DFT results

antifluorite Li2Se (space group No. 225); revPBE; average volume per atom 18.7 A^3/atom [measured: volume 18.05 Å³/atom (diffraction)]
hexagonal Ti5Ge3 (space group No. 193); MS2; magnetization M 0.00 Bohr magnetons per atom